Computed values

## NbTaK₂O₆ (Pm, monoclinic), +3% uniaxial deformation along [001]
PET-OMat-S (machine-learned potential) results
volume: 13.6 Å3/atom

## Zn₂CaSb₂ (P3̄m1, trigonal), 4 GPa
DFT-PBE results
volume: 24.2 Å3/atom
experiment: Zn2CaSb2 (P-3m1) at ambient pressure: volume = 25.50 Å³/atom (diffraction)

## Sn₂Cu₃Ag₃ (R3m, rhombohedral)
PET-OMat-S (machine-learned potential) results
volume: 17.2 Å3/atom

## Pt3NiGeSi3 (Pm), at 8 GPa
DFT-PBEsol results
volume: 13.9 Å3/atom